Calculated properties

Crystal	Symmetry	Functional	Volume [Å³ per atom]	lab value
orthorhombic Al6P3As2Sb	Pmm2	PET-MAD-S 1.6 (machine-learned potential)	22.7	-
tetragonal Ga3AlSb4	P-4m2	N12	28.6	-
monoclinic LuScSi2O7	C2	PET-OMAD-S (machine-learned potential)	12.0	-
zircon-type HfSiO4	-	PET-OMat-S+D3(BJ) (machine-learned potential)	10.8	volume = 10.73 Å³/atom (diffraction)